DFT results

1. Ba2CaPdO6 (Fm-3m): r2SCAN Dsw 760 meV Å², exchange stiffness coefficient 4.2 pJ/m
2. 6H-barium ruthenate (No. 194): r2SCAN Dsw 109 meV Å², exchange stiffness coefficient 1.3 pJ/m
3. barium tantalum molybdenum oxide Ba3Ta2MoO9 (No. 164): r2SCAN Dsw 1060 meV Å², exchange stiffness coefficient 4.1 pJ/m
4. cobalt nickel arsenide Co6NiAs4 (No. 187): r2SCAN Dsw 621 meV Å², exchange stiffness coefficient 4.4 pJ/m
5. ClNiO2 (No. 2): r2SCAN Dsw 176 meV Å², exchange stiffness coefficient 1.2 pJ/m
6. intermetallic V4Mn3Fe (No. 47): r2SCAN (remark: may be wrong, to judge by measurements) Dsw 12700 meV Å², exchange stiffness coefficient 69 pJ/m
7. intermetallic Ni3Ir2 (No. 166): r2SCAN Dsw 606 meV Å², exchange stiffness coefficient 14 pJ/m
8. silver zinc fluoride Ag3Zn4F12 (No. 204): r2SCAN Dsw 62 meV Å², exchange stiffness coefficient 0.10 pJ/m
9. vanadium chromium ruthenium silicide VCrRuSi (No. 216): r2SCAN Dsw 1670 meV Å², exchange stiffness coefficient 13 pJ/m
10. rubidium lithium mercury fluoride Rb3Li2HgF8 (No. 164): r2SCAN Dsw 404 meV Å², exchange stiffness coefficient 0.68 pJ/m
11. SRO (No. 167): r2SCAN Dsw 504 meV Å², exchange stiffness coefficient 6.7 pJ/m; vs experiment: SrRuO3 (Pnma): spin stiffness 94.2 meV Å² (at 10 K, by inelastic neutron scattering, on coaligned single crystals)
12. barium strontium niobium oxide Ba2SrNbO6 (No. 12): r2SCAN Dsw 636 meV Å², exchange stiffness coefficient 1.6 pJ/m
13. scandium chromium carbide Sc2CrC3 (No. 55): r2SCAN Dsw 285 meV Å², exchange stiffness coefficient 1.9 pJ/m
14. TaV2Co5 (I4/mmm): r2SCAN Dsw 290 meV Å², exchange stiffness coefficient 9.6 pJ/m
15. barium calcium tin oxide Ba3CaSn2O9 (No. 164): r2SCAN Dsw 816 meV Å², exchange stiffness coefficient 2.9 pJ/m
16. intermetallic FeCoGaAl (No. 47): r2SCAN Dsw 1750 meV Å², exchange stiffness coefficient 12 pJ/m